First-principles data

## Sc2RbCl7 in Cmmm, under biaxial strain of +3% in the (001) plane, other dimensions fixed
DFT-LDA results
calculated smallest direct gap: 2.386 eV

## CdSb2 in I4122, +1.5% equibiaxial strain in (110)
MS2 results
density of states within about 0.2 eV of the Fermi level: 0.102 states/eV per atom

## InYMgSiO6 in R3
SevenNet-l3i5+D3(BJ) (machine-learned potential) results
formation energy: -2.68 eV/atom

## HfCo3Zn2 in P4/mmm
GGA-PBEsol results
density of states within about 0.2 eV of the Fermi level: 0.615 states/eV per atom
shear modulus (Hill average): 78.98 GPa
Young's modulus (Hill average): 206.7 GPa
elastic constant C11: 244.7 GPa
elastic constant C12: 157.5 GPa
elastic constant C13: 132.2 GPa

## GaAlPt4Fe4 in P2/m
DFT-LDA results
magnetic moment: 1.05 μB/atom

## PdGeSe4 in P2/m
rVV10 results
lowest optical phonon at the zone centre (negative if imaginary): 79.95 cm⁻¹

## Ca2Cu2PAs in P-6m2, -0.8% uniaxial strain along [1-100]
HSE results
remark: doubtful
calculated smallest direct gap: 1.346 eV

## CsVF3 in Pm-3m
HSE results
shear modulus (Hill average): 38.78 GPa
Young's modulus (Hill average): 97.90 GPa
largest spin moment on one atom: 2.494 μB
Poisson's ratio (Hill average): 0.262
longitudinal speed of sound in a polycrystal: 4.874 km/s
transverse speed of sound in a polycrystal: 2.768 km/s

## Mg2CdZnO4 in Cm
r²SCAN results
static dielectric constant: 7.6

## YSrSi in P4/nmm, in the SrYGa lattice
HSE results
density of states within about 0.2 eV of the Fermi level: 0.658 states/eV per atom

## Ni9Pt2Mn in P-3m1
PET-OMat-S (machine-learned potential) results
volume: 11.9 Å³/atom

## GaIn3As4 in P-4m2, -0.75% equibiaxial strain in (110)
r²SCAN results
remark: without LO-TO splitting
highest zone-center phonon: 248 cm-1

## cubic cesium titanium(IV) iodide
HSE12 results
calculated band gap: 2.30 eV
measured: optical gap 1.02 eV (powder, indirect optical onset)

## Sc2InSb in R-3m
r²SCAN results
formation energy: -0.66 eV/atom

## Zr2ScN2 in Immm
GGA-PBEsol results
bulk modulus: 169 GPa

## SnZnCd in P63mc, in the MgZnSn lattice
r²SCAN results
calculated band gap: 0.00 eV